Calculated properties

## Bi8Ca8GaSe32Y7 (space group Cm, #8)
r2SCAN, Reuss's bound at 300 K results
Reuss bulk modulus at 300 K by r2SCAN: 36.4 GPa

## Cu2MnAl Heusler alloy (space group Fm-3m)
DFT-r2SCAN results
bulk modulus: 131 GPa
measured: bulk modulus = 109.9 GPa (300 K, from the elastic constants measured by Michelutti et al.)

## Se4TeZn5 (space group I-4, #82), (3 1 2) slab
DFT-r2SCAN results
surface energy: 0.39 J/m2

## AlFe14Mn (space group Cmmm, #65), (0 1 0) slab
DFT-r2SCAN results
surface energy: 2.35 J/m2

## O12Y4Zr3 (space group P-1, #2), (0 1 -2) slab
r2SCAN+rVV10 results
semilocal electron affinity: 1.96 eV
semilocal ionisation energy: 6.66 eV

## K2SeO3 (space group P-3)
r2SCAN+rVV10 results
net moment: 0.00 μB/atom

## Pd5Te2 (space group C2/m, #12), (0 1 0) slab
DFT-r2SCAN results
work function: 4.78 eV

## Cu2Al2Te3S (space group C2)
an optimally tuned hybrid (PBE-based) results
tuned share of exact exchange at short range: 32.8 %
spread of the Wannier function that it's tuned on: 3.11 Å²